First-principles data

crystal	space group	system	method	result	lab value
WNbCo$_{6}$	P$\bar{6}$m2	-	MACE-MPA-0 (machine-learned potential)	shear modulus (Hill average) 111.8 GPa; Young's modulus (Hill average) 291.8 GPa; elastic constant C11 418.6 GPa; elastic constant C12 169.7 GPa; elastic constant C13 154.7 GPa; elastic constant C33 448.9 GPa	-
LaTiO$_{3}$	R$\bar{3}$c	pressure: 2 GPa	PET-OMAD-S (machine-learned potential)	volume 12.0 Å³/atom	LaTiO3 (Pm-3m) at ambient pressure: volume = 12.05 Å³/atom (diffraction)
CsCl-type AlNi	-	-	WC	density of states within about 0.2 eV of the Fermi level 0.425 states/eV per atom; mean Fermi velocity 7.246 10⁵ m/s	-
Ga$_{2}$Se$_{3}$	P6$_{1}$22	pressure: 3 GPa	PBEsol	hole mass (harmonic mean over directions) 0.520 m_e	-
ordered In$_{1.5}$Ga$_{0.5}$O$_{3}$	R3	-	revPBE	calculated band gap 1.22 eV	-
Mg$_{4}$As$_{2}$Se	P$\bar{6}$m2	-	r²SCAN	volume 27.1 Å³/atom	-
CuRu	Pm$\bar{3}$m	-	PET-OMat-S (machine-learned potential)	shear modulus (Hill average) 67.61 GPa; Young's modulus (Hill average) 183.2 GPa; elastic constant C11 229.0 GPa; elastic constant C12 200.4 GPa; elastic constant C44 163.2 GPa; Poisson's ratio (Hill average) 0.355	-
hexagonal La$_{2}$O$_{3}$	P$\bar{3}$m1	under biaxial strain of +3% in the (0001) plane	PET-OMat-S+D3(BJ) (machine-learned potential)	lowest optical phonon at the zone centre (negative if imaginary) 101.6 cm⁻¹	-